r2SCANh predicts that CuAlTe2 (space group I-42d) has a ΔHf of -0.5 eV atom⁻¹.
hybrid DFT (HSE06) gives Cs₁₂MnIr₃F₂₈ (space group Immm) a theoretical bandgap of 2.2 eV.
hybrid DFT (HSE06) gives Ba₂YInTe₅ (space group Cmc2₁) a theoretical minimum direct band gap of 1.47 eV, a theoretical band gap in the presence of spin-orbit coupling of 1.20 eV, a density ρ of 5.58 g/cm^3 and an energy above the convex hull of competing phases of 2 meV atom⁻¹. Measurements on it find a band gap of 1.36 eV (powder, diffuse reflectance).
DFT (r2SCAN) gives HfNb₆Mo₂ (20-1) (space group C2/m) a surface formation energy of 2.4 J m-2.